DFT results

Calculations on trigonal Cu$_{2}$Al$_{3}$ (P$\bar{3}$m1) (+2% [11$\bar{2}$0] uniaxial strain) with vdW-DF-cx yield a cell volume per atom of 15 Å³/atom.
Experiment gives CaCl2 (Pnnm) a volume of 28.09 Å³/atom (diffraction). With PET-OMAD-S (machine-learned potential), we obtain for orthorhombic CaCl2 (Pnnm) a cell volume per atom of 28 Å³/atom.
With PBEsol, we obtain for K2Ca2BiAs (P4mm) a cell volume per atom of 36 Å³/atom.
With r2SCAN, we obtain for Sn5Si3 (Cm) a cell volume per atom of 29 Å³/atom.
When unstrained CdP2 (Pna21) is measured, the volume is 23.07 Å³/atom (diffraction). With PET-OMat-S (machine-learned potential), we obtain for CdP2 (Pna21) (+2.4% biaxial strain in the (001) plane) a cell volume per atom of 25 Å³/atom.
With PBEsol, we obtain for triclinic AlIn$_{5}$SbAs$_{5}$ (P1) a cell volume per atom of 29 Å³/atom.
With vdW-DF2, we obtain for monoclinic MgPbSn$_{4}$Se$_{6}$ (P2/m) a cell volume per atom of 30 Å³/atom.
Calculations on monoclinic Cu$_{2}$CdSnSe$_{3}$S (Cm) with MACE-MPA-0 (machine-learned potential) yield a cell volume per atom of 24 Å³/atom.
When unstrained Ca3AuN (Pm-3m) is measured, the volume is 22.42 Å³/atom (diffraction). Calculations on cubic Ca₃AuN (Pm-3m) (-2.4% [001] uniaxial strain) with r2SCAN yield a cell volume per atom of 22 Å³/atom.
With MACE-MPA-0 (machine-learned potential), we obtain for orthorhombic TiNb$_{2}$Co (Imm2) a cell volume per atom of 16 Å³/atom.
Calculations on cubic AgS$_{2}$ (Pa$\bar{3}$) with PBEsol yield a cell volume per atom of 19 Å³/atom.
With PBEsol, we obtain for orthorhombic MgHg$_{2}$Se$_{3}$ (Cmc2$_{1}$) a cell volume per atom of 28 Å³/atom.
Calculations on rhombohedral Al$_{6}$Sn$_{5}$ (R$\bar{3}$c) with MACE-MPA-0 (machine-learned potential) yield a cell volume per atom of 26 Å³/atom.
With PET-OMAD-S (machine-learned potential), we obtain for triclinic TaW$_{4}$ (P$\bar{1}$) a cell volume per atom of 16 Å³/atom.
With PBEsol, we obtain for hexagonal Sc$_{3}$GaN (P6$_{3}$/mmc) a cell volume per atom of 17 Å³/atom.
Calculations on Rb2CaZnF6 (Fm-3m) with HSE06 yield a cell volume per atom of 16 Å³/atom.